crystal & symmetry & system & functional & driving force to decompose in water at pH 14 and 1.23 V [eV per atom] & share of its atoms other than O and H that dissolve or leave as gas at pH 14 and 1.23 V [%] & volume of the solids with oxygen that it turns into at pH 14 and 1.23 V, over its own \\
\hline
Cs$_{6}$Fe$_{4}$O$_{9}$ & P1 & pH: 14 & a Pourbaix diagram (r2SCAN+rVV10, with tabulated energies of ions and oxides) & 0.42 & 60 & 0.3 \\
layered LiFeO2 & R-3m & pH: 14 & a Pourbaix diagram (r2SCAN+U, with tabulated energies of ions and oxides) & 0.12 & 50 & 0.7 \\